DFT results

ZnPbAsSb (#24) by DFT-PBEsol => electronic density of states near the Fermi level (within about 0.4 eV) 0.194 states/eV per atom
Ta₂Se₉ (#2), neutral Se vacancy defect (Vac_Se) (site 7 of 9), 44 atoms/cell by r2SCAN+D3(BJ) => theoretical max. energy gap near EF 0.687 eV, theoretical highest occupied to lowest unoccupied eigenvalue gap 0.687 eV
Pb₂MoO₅ (#12), F substitutional on O (F_O) (site 3 of 4), on 1 of 20 sublattice sites by DFT-HSE06 => theoretical max. energy gap near EF 2.239 eV, theoretical highest occupied to lowest unoccupied eigenvalue gap 2.239 eV, net spin magnetisation per cell 1 μ_B; vs measured: undoped Pb2MoO5 (C2/m): band gap 4.25 eV (single crystal, optical absorption edge)
SrPdMnGe2 (I-4m2), (100) surface, 4.3 Å film by DFT-HSE06 => E_vac − EF 3.4 eV
TiAuAlGa (#47) by vdW-DF-cx => theoretical energy band gap 0.0 eV
Mo₂VSe₆ (#8), neutral vanadium self-interstitial, 27 atoms/cell by BEEF-vdW => electronic density of states near the Fermi level (within about 0.4 eV) 0.162 states/eV per atom, spin polarization near the Fermi level 39.91 %, net spin magnetisation per cell 2.049 μ_B, max. atomic spin moment ms 2.040 μ_B
CaZn₃Al (#107) by r2SCAN+D3(BJ) => electronic density of states near the Fermi level (within about 0.2 eV) 0.383 states/eV per atom
Ir3Co (P-6m2), (11-20) surface, 5.4 Å film by DFT-PBEsol => ⟨dNN⟩ 2.491 angstrom, slab thickness between the outermost nuclei 3.905 angstrom, separation of the closest pair of atoms 2.429 angstrom
CrRh₂Sn (#123), Pt substitutional on Rh (Pt_Rh), on 1 of 16 sublattice sites by PET-OMat-S (machine-learned potential) => ΔE_sub -0.1 eV
fcc Zr, (110) surface plane, 4.7 Å thick film by DFT-r2SCAN => theoretical energy band gap 0.0 eV; vs measured: bulk Zr (P63/mmc): band gap 0 eV (a metal, no gap)
PuNTe (#129), neutral Te vacancy defect (Vac_Te), 24 atoms/cell by rVV10 => electronic density of states near the Fermi level (within about 0.4 eV) 1.492 states/eV per atom, spin polarization near the Fermi level 66.42 %, net spin magnetisation per cell 29.96 μ_B, max. atomic spin moment ms 3.723 μ_B
MnPtAl (#194) by BEEF-vdW => electronic density of states near the Fermi level (within about 0.2 eV) 0.577 states/eV per atom, spin polarization near the Fermi level -36.28 %, max. atomic spin moment ms 3.275 μ_B
Ag₄Zn (#12), Au substitutional on Ag (Au_Ag) (next to 8 Ag and 4 Zn), on 1 of 28 sublattice sites by DFT-r2SCAN => electronic density of states near the Fermi level (within about 0.4 eV) 0.250 states/eV per atom
LiScAuAl (F-43m), (110) surface, 4.5 Å film by DFT-HSE06 => electron affinity (EA) 3.0 eV
SrAgCrSe₃ (#11) by DFT-r2SCAN => unit cell dimension a 7.667 angstrom, b lattice parameter 3.992 angstrom, unit-cell parameter c 9.316 angstrom, lattice parameter β (conventional cell) 107.1 degrees
Hf2NbGa (P4/mmm), (110) surface, 9.7 Å film by DFT-HSE06 (remark: doubtful: it includes the strain energy of another functional's geometry) => surface energy γ 2.0 J/m^2
In₇As₅Sb₂ (#12), S substitutional on Sb (S_Sb), on 1 of 4 sublattice sites by DFT-HSE06 => ΔE_sub -1.5 eV
Ta₃NbC (#12), (110) surface plane, 9.4 Å thick film by r2SCAN+SOC => theoretical energy band gap 0.0 eV
Na₂CdBr₂Cl₂ (#65) by SCAN+rVV10 => enthalpy of formation -1.7 eV atom⁻¹
MgZrPdCu (F-43m), neutral Pd-on-Mg antisite, 32-atom cell by DFT-r2SCAN => average outward movement of the atoms coordinating the defect site 0.060 angstrom, max. displacement of host atoms 0.095 angstrom
AgCuHgSiS₄ (#82) by r2SCAN+D3(BJ)-ATM => me* 0.17 m₀
BiTaO₄ (#2), Hf substitutional on Ta (Hf_Ta) (site 2 of 2), on 1 of 4 sublattice sites by BLYP => theoretical max. energy gap near EF 2.520 eV, theoretical highest occupied to lowest unoccupied eigenvalue gap 0.000 eV; vs measured: undoped BiTaO4 (P-1): band gap 3.06 eV (powder, UV-vis diffuse reflectance)
NiCr₂Te₄ (#141), Mn substitutional on Cr (Mn_Cr), on 1 of 8 sublattice sites by DFT-PBEsol => unit cell dimension a 7.672 angstrom, unit-cell parameter c 10.88 angstrom, mean distance between the dopant and its 6 nearest neighbours 2.667 angstrom, volume change per atom -0.250 %
La₃Cu (#123), (110) surface plane, 7.7 Å thick film by r2SCAN+SOC (remark: doubtful) => electronic density of states near the Fermi level (within about 0.2 eV) 1.381 states/eV per atom
Hf₄AuC₂S (#187), B substitutional on C (B_C), on 1 of 8 sublattice sites by OFR2 => electronic density of states near the Fermi level (within about 0.4 eV) 0.434 states/eV per atom
Ti₃Te (#223), neutral Ti on the Te site (Ti_Te), 32-site supercell, μ_Ti at the Ti-rich limit by PET-OMat-S (machine-learned potential) => defect formation enthalpy ΔHf 0.1 eV
Zr₃NbSi₄C₈ (#6), neutral Si vacancy defect (Vac_Si) (site 4 of 4), 32 atoms/cell by DFT-r2SCAN => average outward movement of the atoms coordinating the defect site 0.368 angstrom, max. displacement of host atoms 0.963 angstrom
Cs2FeH4 (I4/mmm) by HSE12s => net spin moment 0.6 μB/atom
TaWMo2 (P4/mmm), (110) surface, 9.0 Å film by DFT-r2SCAN => E_vac − EF 4.7 eV
Hf₅VC₂N₄ (#156), neutral N on the C site (N_C) (next to 3 Hf and 3 V), 48 atoms/cell by DFT-HSE06 (remark: doubtful) => net spin magnetisation per cell 1.667 μ_B, max. atomic spin moment ms 1.871 μ_B
SnSCNF (#62) by r2SCAN+rVV10 => enthalpy of formation -0.7 eV atom⁻¹
Ga7AlAs8 (Fmm2) by DFT-HSE06 => theoretical max. energy gap near EF 1.543 eV, theoretical highest occupied to lowest unoccupied eigenvalue gap 1.543 eV